DFT results

At the r²SCAN level, niobium beryllium carbide (Nb<sub>4</sub>BeC<sub>2</sub>) in #63 shows a calculated density of 7.31 g cm⁻³, an E<sub>hull</sub> (compound itself excluded from the hull) of -3 meV atom⁻¹, a cohesion energy of 6.92 eV per atom and a total DOS at the Fermi energy of 0.35 per eV per atom. At the HSE06 level, barium samarium telluride (BaSm<sub>2</sub>Te<sub>4</sub>) in #62 (remark: 4f levels left out) shows a calculated VBM–CBM gap of 1.41 eV. According to r²SCAN, a (110) slab of Li-Ni-Al compound LiNi<sub>4</sub>Al<sub>3</sub> in #123 (non-spin-polarized) has a surface energy σ of 1.67 J/m2. At the a search for surface states (r²SCAN+rVV10) level, silver gallium ditelluride in #122 (remark: may differ on a face or cut of like energy) shows a calculated extent of unoccupied surface states into the band gap of 0.00 eV, a calculated energy by which filled surface states extend into the bandgap of 0.00 eV and a calculated portion of the bandgap spanned by surface states of 0.00 eV. At the r²SCAN level, Ti15RuS32 in R-3m shows a calculated density of 3.27 g cm⁻³, an E<sub>hull</sub> (compound itself excluded from the hull) of 46 meV atom⁻¹, a cohesion energy of 4.97 eV per atom and a total DOS at the Fermi energy of 0.17 per eV per atom. Experiment gives Cd0.5Zn0.5S0.5Se0.5 (wurtzite, P63mc) a band gap of 2.43 eV (film, 300 K, optical transmission). According to HSE06+D3, ZnCdSeS in #160 has a calculated VBM–CBM gap of 1.71 eV. When SrHfO3 (Pnma) is measured, the band gap is 6.1 eV (film, spectroscopic ellipsometry). At the DD-r²SCANH with spin-orbit coupling level, orthorhombic perovskite strontium hafnium oxide in #62 shows a calculated VBM–CBM gap of 6.85 eV. According to r²SCAN, the Ho-Cu-Al compound Ho<sub>6</sub>Cu<sub>2</sub>Al in #71 has a V/N of 25.0 Å3/atom.